DFT results

compound, symmetry, case, theory, result, expt.
dibarium nitride (Ba2N), No. 166, P = 0.5 GPa, GGA-PBE, average volume per atom 34.5 Å³/atom, "Ba2N (R-3m) at ambient pressure: volume = 35.03 Å³/atom (293 K, diffraction)"
Y2Se3, -, sheet, GGA-PBEsol, ionization potential 6.67 eV, -
Cu6SnSb, No. 25, +3% strain applied along the [001] axis, PBE+D3, average volume per atom 14.2 Å³/atom, -
rutile (titania), -, -, Buckingham (force field), shear modulus (VRH average) 116.5 GPa; VRH Young's modulus 300.3 GPa; ν_VRH 0.289, "shear modulus = 115 GPa (rutile), Young's modulus = 290 GPa (rutile), Poisson's ratio = 0.27 (rutile, isotropic average)"
Zn4S3Se, No. 166, P = 1.5 GPa, GGA-PBE, average volume per atom 17.0 Å³/atom, -
Ag6Ti2MnF18, P-3m1, -, PBE+U, unit-cell parameter a 9.966 angstrom; cell parameter along the c axis 5.007 angstrom, -
Pb3Ga5, No. 21, -, r²SCAN, N(E) within ~0.2 eV of E_F 0.426 states/eV per atom, -
2H-silicon carbide, No. 186, under biaxial strain of -0.5% in the (0001) plane, GW (G0W0@LDA), computed band gap E_g 3.15 eV, "unstrained SiC (2H, P63mc): band gap = 3.2 eV"